DFT results

Crystal; Symmetry; System; Functional; Remark; Result; measured
Cd2InAl3O8; Cm; substitutional Ag on the Cd site (AgCd) (site 2 of 2), 1 in 4; HSE06; -; "lattice constant a 17.93 Å; lattice constant b 3.182 Å; lattice constant c 5.546 Å; mean distance from the doped site to its 4 nearest neighbours 2.162 Å; change in volume per atom -0.759 %"; -
Pb3Cd4S5Se2; P1; substitutional Sn on the Pb site (SnPb) (site 3 of 3), 1 in 6; PBEsol; -; "lattice constant a 3.998 Å; lattice constant b 6.938 Å; lattice constant c 12.03 Å; mean distance from the doped site to its 6 nearest neighbours 2.890 Å; change in volume per atom -0.529 %"; -
NbV2Ga2; C2/m; -; r2SCAN; -; "lattice constant a 9.013 Å; lattice constant b 3.400 Å; lattice constant c 6.581 Å; density 7.462 g/cm³; mean distance to the nearest neighbour 2.641 Å; β of the conventional cell 132.5 °"; -
TlCuSe; P4/nmm; -; r2SCAN+rVV10; -; "lattice constant a 4.023 Å; lattice constant c 8.302 Å"; a = 4.087, c = 8.195 Å (X-ray diffraction)
PbSnS2; Pmmn; -; PBEsol; -; "lattice constant a 4.099 Å; lattice constant b 5.829 Å; lattice constant c 8.215 Å; density 6.600 g/cm³; mean distance to the nearest neighbour 2.872 Å; shortest distance between two atoms 2.852 Å"; PbSnS2 (teallite, Pnma): density = 6.36 g/cm³
MgCuP; P4/nmm; substitutional Si on the P site (SiP), 6.25% Si; r2SCAN; -; "lattice constant a 3.835 Å; lattice constant c 6.125 Å; mean distance from the doped site to its 9 nearest neighbours 2.582 Å; change in volume per atom 0.324 %"; -
IrAl3; P63/mmc; substitutional As on the Ir site (AsIr), 12.5% As; r2SCAN; -; "lattice constant a 4.273 Å; lattice constant c 7.927 Å; mean distance from the doped site to its 11 nearest neighbours 2.857 Å; change in volume per atom 2.485 %"; -
MnFe3N4; I-42m; substitutional Cr on the Mn site (CrMn), 1 in 4; r2SCAN; doubtful: the cells may be in different spin or electronic states, so their differences needn't come from the stated change; "lattice constant a 4.253 Å; lattice constant c 8.465 Å; mean distance from the doped site to its 4 nearest neighbours 1.879 Å; change in volume per atom 3.047 %"; -
Heusler FeCo2Ge; -; substitutional Rh on the Co site (RhCo), 1 in 16; r2SCAN; -; "lattice constant a 5.730 Å; mean distance from the doped site to its 8 nearest neighbours 2.534 Å; change in volume per atom 1.435 %"; -
Mg2Ag4Ga2OF13; Pm; far pair; r2SCAN; -; "lattice constant a 7.368 Å; lattice constant b 7.344 Å; lattice constant c 10.20 Å; shortest distance between the two O atoms 3.241 Å"; -
Cd5Zn5S8Se2; Cm; -; r2SCAN; -; "lattice constant a 28.94 Å; lattice constant b 3.988 Å; lattice constant c 8.034 Å"; -
Ca2ZnGa4Al3; P-4m2; substitutional Ag on the Zn site (AgZn), 1 in 4; r2SCAN; -; "lattice constant a 4.248 Å; lattice constant c 10.98 Å; mean distance from the doped site to its 4 nearest neighbours 2.646 Å; change in volume per atom 0.269 %"; -
SrMgPt2Si2; P-3m1; -; r2SCAN; -; "lattice constant a 4.237 Å; lattice constant c 7.421 Å; density 8.037 g/cm³; mean distance to the nearest neighbour 2.656 Å; shortest distance between two atoms 2.447 Å"; -
Mg2Sc6C; Fm-3m; substitutional N on the C site (NC), 1 in 4; r2SCAN; -; "lattice constant a 9.214 Å; mean distance from the doped site to its 6 nearest neighbours 2.219 Å; change in volume per atom -0.854 %"; -
PtNi5; P4/mmm; -; r2SCAN; -; "lattice constant a 2.587 Å; lattice constant c 10.30 Å; density 11.78 g/cm³; mean distance to the nearest neighbour 2.473 Å; shortest distance between two atoms 2.449 Å"; -
LiHSe; Cc; substitutional As on the Se site (AsSe), 1 in 24; HSE06; -; "lattice constant a 5.880 Å; lattice constant b 5.892 Å; lattice constant c 6.377 Å; mean distance from the doped site to its nearest neighbour 1.535 Å; change in volume per atom 0.295 %"; -
monazite-type BiPO4; P21/c; substitutional Sb on the P site (SbP), 1 in 4; r2SCAN; -; "lattice constant a 6.675 Å; lattice constant b 7.121 Å; lattice constant c 8.014 Å; mean distance from the doped site to its 4 nearest neighbours 1.900 Å; change in volume per atom 7.950 %"; -
MgSiO3 post-perovskite; Cmcm; Bi substituting for Si, 1 in 6; PBEsol; -; "lattice constant a 2.994 Å; lattice constant b 10.03 Å; lattice constant c 7.116 Å; mean distance from the doped site to its 6 nearest neighbours 2.294 Å; change in volume per atom 24.88 %"; -
Sr3NiAl3Ge2; P-62m; -; r2SCAN; -; "lattice constant a 7.206 Å; lattice constant c 4.520 Å"; -
Mo3Ni; Pm-3n; Pd substituting for Ni, 1 in 8; r2SCAN; -; "lattice constant a 4.872 Å; mean distance from the doped site to its 12 nearest neighbours 2.771 Å; change in volume per atom 0.948 %"; -
orthorhombic ZnSiN2; Pna21; substitutional As on the Si site (AsSi), 1 in 8; r2SCAN; -; "lattice constant a 5.322 Å; lattice constant b 6.251 Å; lattice constant c 5.050 Å; mean distance from the doped site to its 4 nearest neighbours 1.925 Å; change in volume per atom 2.165 %"; -
chalcopyrite MgGeP2; -; substitutional Na on the Mg site (NaMg), 1 in 8; r2SCAN; -; "lattice constant a 5.801 Å; lattice constant c 10.58 Å; mean distance from the doped site to its 4 nearest neighbours 2.683 Å; change in volume per atom 1.214 %"; -
FeIr4Rh3; C2/m; -; r2SCAN; -; "lattice constant a 18.11 Å; lattice constant b 2.705 Å; lattice constant c 4.680 Å; density 16.97 g/cm³; mean distance to the nearest neighbour 2.666 Å; β of the conventional cell 104.7 °"; -
Ba3In2O5Se; P4/mmm; substitutional P on the Se site (PSe), 1 in 4; r2SCAN; -; "lattice constant a 4.223 Å; lattice constant c 11.73 Å; mean distance from the doped site to its 22 nearest neighbours 3.877 Å; change in volume per atom 0.192 %"; -